## B3 AlAs, +1.6% uniaxial strain parallel to [001]
GFN1-xTB (tight binding) results
cell volume per atom: 21.8 Å3/atom
experiment: unstrained AlAs (F-43m): volume = 22.67 Å³/atom (diffraction)

## tetragonal TiTaW2 (space group P4mm, No. 99)
SevenNet-0 (machine-learned potential) results
G_H: 21.83 GPa
Hill-averaged Young's modulus: 63.21 GPa
C11: 246.3 GPa
C12: 181.9 GPa
C13: 174.1 GPa
C33: 253.9 GPa

## cubic NaLi3Br4 (space group Pm-3m, No. 221)
PET-OMAD-S (machine-learned potential) results
E_form: -1.63 eV atom⁻¹

## alpha-Zr
r2SCAN results
remark: doubtful
total EPC strength λ: 0.530
experiment: electron–phonon coupling constant = 0.41 (hcp, by McMillan's formula, Coulomb pseudopotential taken as 0.13)